Rb7Mn12Sb12 (C2/m): calculated and measured properties

### Volume
| source | value | notes |
|---|---|---|
| experiment | 30.92 Å³/atom | 173 K, diffraction |
| r2SCAN+rVV10 | 30.23 Å³/atom | calculated |